aluminum tantalum oxide (AlTaO4) (P-4m2, #115) | PBE | mean atomic volume 10.0 Å^3/atom; vs expt.: AlTaO4 (C2/m): volume 11.73 Å³/atom (diffraction)